With PBE, we obtain for a Zr-for-Ti substitution in TiWCN [P3m1, trigonal] (25% Zr-doped) a density of states N(E) averaged over approximately EF ± 0.4 eV of 0.363 states/eV per atom, a spin polarisation near the Fermi level of -4.54 % and a maximum atom-resolved spin moment of 0.474 μB.

With PBEsol, we obtain for Hf2ZrC3 [P2/m, monoclinic] a density of states N(E) averaged over approximately EF ± 0.4 eV of 0.147 states/eV per atom.

With PBEsol, we obtain for a substitutional Sb dopant in a sheet of phosphorus (12.5% Sb-doped) (remark: doubtful) an ionisation energy of 5.88 eV.

With PBE, we obtain for the (110) surface of CoNi2Cu [P4mm] (3.5 Å film) a WF of 4.80 eV.

With rev-vdW-DF2, we obtain for a neutral Ga-on-B antisite defect in GaBS2 [P-6m2, hexagonal] (32-site supercell, all Δμ = 0 relative to the elemental phases) a formation energy E_f of -0.26 eV.

Calculations on a neutral vacancy on the Li sublattice in a sheet of lithium hydroxide (periodic cell with 24 atoms) with PBE yield a WF of 5.04 eV.

With AM05, we obtain for a neutral vacancy on the Ba sublattice (site 1 of 2) in hexagonal perovskite Ba3CaRu2O9 (periodic cell with 30 atoms) (remark: doubtful: the moment doesn't fit the electron count, so bands are partly filled on this k-mesh) a calculated occupied-unoccupied gap of 0.000 eV.

With r2SCAN, we obtain for ordered Zr0.5Hf0.25Ti0.25O2 [P1, triclinic] an energy relative to the composition-weighted average of ZrTiO4 and ZrHfO4 in their Pc forms of 14.48 meV/atom.

Calculations on SrBiO2I(100) surface [Cmcm, orthorhombic] (11.7 Å slab) with PBE yield an ionisation energy of 5.82 eV.

With PBE, we obtain for niobium dioxide [P6_3/mmc, hexagonal] a density of states N(E) averaged over approximately EF ± 0.2 eV of 0.698 states/eV per atom.

In the lab, bulk ZnO (P63mc) shows a band gap of 3.44 eV. With HSE06@PBE, we obtain for wurtzite zinc(II) oxide(10-10) surface [P6_3mc, hexagonal] (5.6 Å slab) a calculated band gap of 3.00 eV.

Calculations on IrCo2(11-20) surface [P-3m1, trigonal] (6.6 Å slab) with PBE yield a magnetization M of 1.32 μB per atom.

Calculations on zinc blende cadmium(II) oxide(110) surface (3.6 Å slab) with PBE+D3(BJ) yield an E_vac − E_CBM of 4.64 eV.

When PdTe2 (P-3m1) is measured, the formation enthalpy is -75.75 kJ/mol (298.15 K, solution calorimetry). Calculations on merenskyite (palladium ditelluride) with r2SCAN (remark: doubtful: it includes the strain energy of another functional's geometry) yield an E_f of -0.33 eV atom⁻¹.

With HSE06@PBE, we obtain for ZrCl4 [P2/c] a calculated maximum gap around the Fermi energy of 5.179 eV and a calculated occupied-unoccupied gap of 5.179 eV.

With LDA, we obtain for ordered AlP0.2As0.6Sb0.2 [Cm, monoclinic] (remark: doubtful: it includes the strain energy of another functional's geometry) an E_f of -0.44 eV atom⁻¹.

Calculations on MoSeTe [P6_3mc, hexagonal] with MACE-MPA-0+D3(BJ) (machine-learned potential) yield a second-order elastic constant C44 of 13.03 GPa.

Experiment gives Sr2MgB2O6 (C2/m) a volume of 11.35 Å³/atom (113 K, diffraction). Calculations on Sr2MgB2O6 [C2/m, monoclinic] with PBE yield a volume of 11.7 Å^3/atom.

Calculations on Re2AlB2(110) surface [Cmmm, orthorhombic] (8.8 Å slab) with PBEsol yield a density of states N(E) averaged over approximately EF ± 0.2 eV of 0.568 states/eV per atom.

Calculations on TaNb5AsP5 [Cm, monoclinic] with PBEsol yield a unit-cell parameter a of 11.83 angstrom, a length of lattice vector b of 3.327 angstrom and a c-axis lattice parameter of 10.04 angstrom.

Experiment gives Ba2CaB2O6 (C2/m) a volume of 13.76 Å³/atom (diffraction). Calculations on Ba2CaB2O6 [C2/m, monoclinic] with PBEsol yield a volume of 13.6 Å^3/atom.

Calculations on ordered Mg0.25Cd0.25Zn0.5O(010) surface [Cm, monoclinic] (5.1 Å slab) with PBE yield an E_vac − E_CBM of 4.27 eV.

With r2SCAN, we obtain for ZrWO4 [Pc] a density of states N(E) averaged over approximately EF ± 0.4 eV of 0.332 states/eV per atom.

Calculations on the (11-20) surface of Cu2InGaO4 [P-3m1] (6.3 Å film) with MACE-MPA-0 (machine-learned potential) yield a surface formation energy of 0.64 J/m2.